formula & space group & system & functional & calculated electronic band gap [eV] & lab value \\
\hline
chalcopyrite ZGP & I-42d, tetragonal & +2.4% (001) biaxial strain & LDA & 0.94 & unstrained ZnGeP2 (I-42d): band gap 2.05 eV (experimental pseudodirect gap quoted from Landolt-Börnstein) \\
Ga3NPSb & P3m1 & at 8 GPa & PBEsol & 0.00 & - \\
TiRu$_3$ & P6$_3$/mmc, hexagonal & at the lattice parameters of MoRu$_3$ & HSE06 & 0.00 & - \\
ZrSn$_5$N$_8$ & R-3m, rhombohedral & - & DD-RSH-CAM & 1.82 & - \\
BaAuIn$_3$ & I4mm, tetragonal & - & LDA & 0.00 & - \\
monoclinic ZrO2 & P21/c & -3.6% uniaxial strain along [010] & BEEF-vdW & 3.97 & unstrained ZrO2 (P21/c): band gap 5.5 eV \\
ScInTe3 & P21/m & - & HSE06 & 1.27 & - \\
NaSnIrH$_6$ & P3m1, trigonal & - & HSE06 & 2.43 & - \\